DFT results

## HfZrTiN (space group Cm), 1 + 1 superlattice
BEEF-vdW results
near-Fermi-level density of states (DOS, window half-width ≈ 0.4 eV): 0.762 states/eV per atom

## CsKV$_2$N$_4$ (space group #216)
SCAN results
remark: doubtful
reciprocal of the direction-averaged inverse hole effective mass: 0.290 m_0

## Sc$_3$TiPt$_2$ (space group #123)
TM results
remark: doubtful: it includes the strain energy of another functional's geometry
heat of formation: -0.70 eV per atom

## Bi$_2$TaVO$_8$ (space group #119), 1/1 SL
SevenNet-0 (machine-learned potential) results
G$_{VRH}$: 31.65 GPa
isotropic Young's modulus in the Voigt–Reuss–Hill (VRH) scheme: 87.47 GPa
maximum phonon frequency at Γ (simulation cell): 901.7 1/cm
Poisson's ratio (Voigt–Reuss–Hill average): 0.382
polycrystalline longitudinal sound velocity: 4.887 km s⁻¹
transverse sound velocity v$_t$ of the polycrystalline aggregate: 2.135 km s⁻¹

## TaWAs$_2$ (space group #26), 1/1 SL
PBEsol results
volume: 16.7 Å³/atom

## CsRhS$_2$ (space group #166)
SOGGA results
reciprocal of the direction-averaged inverse hole effective mass: 0.999 m_0

## Fe$_3$AlSiGe (space group #123), 1/1 SL
PET-OMat-S (machine-learned potential) results
heat of formation: -0.29 eV per atom

## CdY$_3$Al$_2$ (space group #123)
r2SCAN results
heat of formation: -0.45 eV per atom

## NiAs-type IrSn (space group #194)
SOGGA results
near-Fermi-level density of states (DOS, window half-width ≈ 0.4 eV): 0.446 states/eV per atom

## IrGe (space group P63/mmc)
revTPSS results
heat of formation: -0.27 eV per atom
lab value: IrGe (Pnma): formation enthalpy = -66.21 kJ/mol (direct synthesis calorimetry)

## Hg$_5$ZnSeSTe$_4$ (space group #156), 1/1 SL
Stillinger-Weber (force field) results
volume: 30.2 Å³/atom

## YAsTe (space group #62)
r2SCAN results
heat of formation: -1.34 eV per atom

## Nb$_2$Ir$_3$Ru$_3$ (space group #164), 2/2 SL
r2SCAN results
crystallographic density D$_x$: 15.08 g/cm³
average nearest-neighbor distance ⟨d$_{NN}$⟩: 2.712 Å
lattice constant a: 5.529 Å
lattice parameter c: 8.864 Å
mean interatomic distance between ruthenium and its 12 nearest neighbouring atoms: 2.739 Å
mean interatomic distance between iridium and its 12 nearest neighbouring atoms: 2.753 Å

## silicon disulfide, 2D form, double layer, interlayer rotation 180°, S–S eclipsed across the interface
MS1 results
ionization potential: 6.70 eV

## AgAu (space group #221), 1/1 SL
SG4 results
volume: 16.8 Å³/atom

## La2Ir3NiAs2P2 (space group P-4m2), 1 + 1 superlattice
MS-PBEl results
remark: doubtful: it includes the strain energy of another functional's geometry
heat of formation: -0.87 eV per atom

## A15 Cr$_3$Ge
PBEsol results
volume: 11.6 Å³/atom

## SrEu$_2$Bi$_2$ (space group #164)
TASK results
magnetic moment: 2.80 μ_B/atom

## ZrV2C (space group Cmcm)
revTPSS results
calculated bandgap: 0.00 eV

## Co4Ni4N (space group I4/mmm), 1 + 1 superlattice
HSE12s results
magnetic moment: 1.19 μ_B/atom

## TiGaRuIr (space group F-43m), 1 + 1 superlattice
TPSS results
near-Fermi-level density of states (DOS, window half-width ≈ 0.4 eV): 0.255 states/eV per atom

## Au$_4$TiCu (space group #38), 1/1 SL
mBEEF results
magnetic moment: 0.18 μ_B/atom

## Ag$_2$In (space group #63)
PBEsol results
near-Fermi-level density of states (DOS, window half-width ≈ 0.4 eV): 0.274 states/eV per atom

## LaAmI$_6$ (space group #174), 1/1 SL
v2-sregTM results
remark: doubtful
near-Fermi-level density of states (DOS, window half-width ≈ 0.4 eV): 0.775 states/eV per atom
spin polarization near the Fermi level: 85.14 %